DFT results

When BaSr3Co2Pd2N2 (space group Fmmm, no. 69) is calculated with hybrid DFT (HSE06), the density of states within about 0.2 eV of the Fermi level is 0.318 states/eV per atom.
When Sc2HfTe4 (space group Cmmm, no. 65) (under biaxial strain of +1% in the (001) plane) is calculated with WC, the density of states within about 0.2 eV of the Fermi level is 0.626 states/eV per atom.
As measured, CuO (C2/c) has a volume of 10.11 Å³/atom (diffraction). We ran DFT (PBEsol) on CuO (space group P42/mmc) and found that its volume is 11 Å³/atom.
In experiments on LiAlO2 (phase not stated), the formation enthalpy is -1190 kJ/mol (298 K). When LiAlO2 (space group R-3m) is calculated with RPA@r2SCAN, the formation energy is -2.8 eV/atom.
When CsAcTeSe (space group R3m, no. 160) (-1% [11-20] uniaxial strain) is calculated with DFT (r2SCAN), the static dielectric constant is 11.
When ZnGeN2 (space group I-42d) is calculated with PET-OMat-S+D3(BJ) (machine-learned potential), the bulk modulus is 168 GPa.
When Nb4Pd (space group C2/m) is calculated with hybrid DFT (HSE06), the density of states within about 0.2 eV of the Fermi level is 0.661 states/eV per atom.
When Cs2SrPbBi2 (space group P-4m2) is calculated with DFT (PBEsol), the bulk modulus is 16 GPa.